Simulation summary

| Formula | Symmetry | System | experiment | Theory | Atomic volume [Å³/atom] |
|---|---|---|---|---|---|
| PtCuGe2 | Pnnm | - | - | RPBE | 17 |
| wurtzite silicon carbide | - | initialized in the wurtzite phase | volume = 10.34 Å³/atom (diffraction) | vdW-DF-cx | 11 |